First-principles data

Task: estimate the r²SCAN result for Hf4TiN5 (space group R-3m).
Answer: enthalpy of formation -1.91 eV atom⁻¹

Experimentally, GdTaO4 (C2/c) has a saturation moment per atom of 1.147 μB (powder, saturating magnetisation at 2 K and 9 T).
Q: What does HSE06 give for M-type gadolinium orthotantalate (space group C2/c) (remark: the magnetic order is undecided)?
A: The maximum local magnetic moment is 6.88 μB, the magnetization is 0.00 T and the lowest energy among non-FM spin configurations, referenced to FM is -1 meV per magnetic atom.